At the DFT-r2SCAN level, YBaGe4N7 (#186) shows an ion-clamped dielectric constant of 5.52, an ε0 − ε∞ of 9.87, a refractive index (RI) of 2.35, an optical birefringence of 0.009, a R (below Eg) of 0.162 and an electronic polarizability volume of 25.2 Å³ per formula unit. At the r2SCAN and r2SCAN+rVV10 level, MoW2Te6 (#187) shows an ion-clamped dielectric constant of 13.8, an ε0 − ε∞ of 0.78, a refractive index (RI) of 3.72, an optical birefringence of 1.559, a R (below Eg) of 0.332 and an electronic polarizability volume of 46.3 Å³ per formula unit. At the DFT-HSE06 level, PtY6O12 (#148) shows an ion-clamped dielectric constant of 6.18, a refractive index (RI) of 2.49, an optical birefringence of 0.103, a R (below Eg) of 0.182 and an electronic polarizability volume of 38.8 Å³ per formula unit. At the DFT-r2SCAN level, Sr5Ca3Si4 (Pm) shows an ion-clamped dielectric constant of 12.3, an ε0 − ε∞ of 12.6, a refractive index (RI) of 3.50, an optical birefringence of 0.064, a R (below Eg) of 0.309 and an electronic polarizability volume of 70.2 Å³ per formula unit. At the DFT-HSE06 level, TiNaF4 (#60) shows an ion-clamped dielectric constant of 2.08, a refractive index (RI) of 1.44, an optical birefringence of 0.011, a R (below Eg) of 0.033 and an electronic polarizability volume of 5.02 Å³ per formula unit. At the DFT-r2SCAN level, In3AsO7 (#20) shows an ion-clamped dielectric constant of 4.41, an ε0 − ε∞ of 20.4, a refractive index (RI) of 2.10, an optical birefringence of 0.030, a R (below Eg) of 0.126 and an electronic polarizability volume of 15.9 Å³ per formula unit. At the DFT-HSE06 level, GaScCa2S5 (#36) shows an ion-clamped dielectric constant of 5.48, a refractive index (RI) of 2.34, an optical birefringence of 0.067, a R (below Eg) of 0.161 and an electronic polarizability volume of 27.1 Å³ per formula unit. According to DFT-HSE06, InScS2 (#166) has an ion-clamped dielectric constant of 8.71, a refractive index (RI) of 2.95, an optical birefringence of 0.171, a R (below Eg) of 0.244 and an electronic polarizability volume of 15.6 Å³ per formula unit. According to DFT-HSE06, silinaite (NaLiSi2O5·2H2O) has an ion-clamped dielectric constant of 2.28, a refractive index (RI) of 1.51, an optical birefringence of 0.004, a R (below Eg) of 0.041 and an electronic polarizability volume of 10.6 Å³ per formula unit. Experimentally, it has a refractive index of 1.516 (silinaite, at 589 nm, middle principal value). At the DFT-HSE06 level, Ga2PbO4 (#40) shows an ion-clamped dielectric constant of 3.66, a refractive index (RI) of 1.91, an optical birefringence of 0.036, a R (below Eg) of 0.098 and an electronic polarizability volume of 11.9 Å³ per formula unit. At the DFT-HSE06 level, TiMgBi2O6 (#146) shows an ion-clamped dielectric constant of 5.41, a refractive index (RI) of 2.33, an optical birefringence of 0.091, a R (below Eg) of 0.159 and an electronic polarizability volume of 17.9 Å³ per formula unit. According to DFT-r2SCAN, PbLi3KO4 (#2) has an ion-clamped dielectric constant of 3.58, an ε0 − ε∞ of 6.13, a refractive index (RI) of 1.89, an optical birefringence of 0.080, a R (below Eg) of 0.095 and an electronic polarizability volume of 12.2 Å³ per formula unit. At the DFT-r2SCAN level, NaGaO2 (Pna21) shows an ion-clamped dielectric constant of 2.90, an ε0 − ε∞ of 3.26, a refractive index (RI) of 1.70, an optical birefringence of 0.024, a R (below Eg) of 0.068 and an electronic polarizability volume of 4.85 Å³ per formula unit. According to DFT-HSE06, PtVO4 (I41md) has an ion-clamped dielectric constant of 8.09, a refractive index (RI) of 2.84, an optical birefringence of 0.220, a R (below Eg) of 0.230 and an electronic polarizability volume of 10.4 Å³ per formula unit. According to DFT-r2SCAN, SnS2 (Fd-3m) has an ion-clamped dielectric constant of 6.37, an ε0 − ε∞ of 6.20, a refractive index (RI) of 2.52, an optical birefringence of 0.000, a R (below Eg) of 0.187 and an electronic polarizability volume of 10.9 Å³ per formula unit. In experiments on SnS2 (CdI2 type, P-3m1), the size of the birefringence is 0.69 (single crystal, at 690 nm). In experiments on SnS2 (P-3m1), the electronic permittivity is 7.6 (in the basal plane) and the refractive index is 2.16 (along c). At the DFT-r2SCAN level, Tl6TeO6 (#148) shows an ion-clamped dielectric constant of 6.78, an ε0 − ε∞ of 19.8, a refractive index (RI) of 2.60, an optical birefringence of 0.045, a R (below Eg) of 0.198 and an electronic polarizability volume of 39.8 Å³ per formula unit.